When Sr2Sc2(B2O5)(BO3)2 (P-1) is measured, the volume is 11.60 Å³/atom (diffraction). Within r2SCAN, Sr2Sc2(B2O5)(BO3)2 [P-1] is found to have an average volume per atom of 11.6 Å³/atom. Zr$_{2}$NbC$_{2}$ [C2/m, #12] was studied in r2SCAN, where its average volume per atom equals 14.8 Å³/atom. Within r2SCAN, NaMn2Ge2 [I4/mmm] is found to have an average volume per atom of 18.8 Å³/atom. Within r2SCAN, Ho5CuS4 [C2/m] is found to have an average volume per atom of 21.1 Å³/atom. Y$_{2}$C$_{2}$Te [C2/c, #15] was studied in r2SCAN, where its average volume per atom equals 20.2 Å³/atom. Measurements on SnS2O6F2 (P21/c) find a volume of 14.92 Å³/atom (diffraction). SnS$_{2}$O$_{6}$F$_{2}$ [P2$_{1}$/c, #14] was studied in PBE0, where its average volume per atom equals 16.5 Å³/atom. Hf$_{8}$RuTe$_{6}$ [Pmmn, #59] was studied in r2SCAN, where its average volume per atom equals 25.3 Å³/atom. Dy2CO [I41/amd] was studied in r2SCAN, where its average volume per atom equals 15.1 Å³/atom.